Simulation summary

PET-OMat-S (machine-learned potential) run on hexagonal Be3Na2S4 [P-6m2] (remark: without LO-TO splitting) finished: top zone-centre optical mode = 713 cm⁻¹
PET-OMAD-S (machine-learned potential) run on trigonal CdSeTeZn [P3m1] (remark: without LO-TO splitting) finished: top zone-centre optical mode = 183 cm⁻¹
PBEsol run on trigonal In3N4Sc [P3m1] (remark: without LO-TO splitting) finished: top zone-centre optical mode = 615 cm⁻¹
PBE run on PbSi2 [I-4m2] (remark: without LO-TO splitting) finished: top zone-centre optical mode = 397 cm⁻¹
LDA run on SrCaTe2 [R-3m] (remark: without LO-TO splitting) finished: top zone-centre optical mode = 201 cm⁻¹
SevenNet-l3i5 (machine-learned potential) run on anatase titanium dioxide [I41/amd], -2% biaxial strain in the (100) plane (remark: without LO-TO splitting) finished: top zone-centre optical mode = 606 cm⁻¹; vs lab value: unstrained TiO2 (anatase, I41/amd): highest zone-centre phonon = 639 cm⁻¹ (powder, Raman)
PBEsol run on tetragonal InN2Sc [P4/mmm], on the lattice of ScGaN2 (remark: without LO-TO splitting) finished: top zone-centre optical mode = 631 cm⁻¹
PET-OMat-S (machine-learned potential) run on tetragonal As2S2Te [I41md] (remark: without LO-TO splitting) finished: top zone-centre optical mode = 369 cm⁻¹